As measured, AlAs (F-43m) has a band gap of 2.16 eV (approximate).
Task: estimate the HSE06@PBE result for AlAs [Cmc2_1].
Answer: calculated band gap 2.4 eV

Task: estimate the DFT (PBE) result for LiAg3Cl4(100) surface [C2/m] (thickness t = 12.8 Å).
Answer: calculated band gap 1.8 eV

Task: estimate the DFT (PBEsol) result for the (110) surface of SiGeC2 [P4/mmm] (8.5 Å film).
Answer: calculated band gap 0.0 eV

Experiment gives NbNO (P21/c) an optical gap of 2.1 eV (at an unstated temperature, on a film).
Q: What does DFT (PBE) give for baddeleyite-type NbNO(001) surface [P2_1/c] (thickness t = 7.7 Å)?
A: The calculated band gap is 1.7 eV.

Task: estimate the HSE06@PBE result for CaZn2As2(10-11) surface [P-3m1] (thickness t = 6.4 Å).
Answer: calculated band gap 1.6 eV

Q: What does RPBE give for CaMnSi [P4/nmm]?
A: The calculated band gap is 0.0 eV.

Q: What does HSE06@PBE give for a sheet of alpha-Hg2MoO4 [C2/c] (1 layer)?
A: The calculated band gap is 3.5 eV.

Q: What does WC give for TiMo [Cmmm]?
A: The calculated band gap is 0.0 eV.

Q: What does PBE+D3(BJ) give for a sheet of W3S5Se [Cm] (1 layer)?
A: The calculated band gap is 1.9 eV.

Task: estimate the HSE06@PBE result for Li2NbBiO6 [R-3].
Answer: calculated band gap 2.7 eV

Task: estimate the DFT (PBEsol) result for NaLiAsPN4(100) surface [I-4] (thickness t = 9.9 Å).
Answer: calculated band gap 1.3 eV

When bulk SiC (phase not stated) is measured, the band gap is 3.0 eV (indirect, at low temperature).
Task: estimate the HSE06 hybrid DFT result for SiC(11-20) surface [R-3m] (thickness t = 10.8 Å) (remark: doubtful: the step to a band edge, which was taken from another method's bands, may not hold here).
Answer: calculated band gap 0.2 eV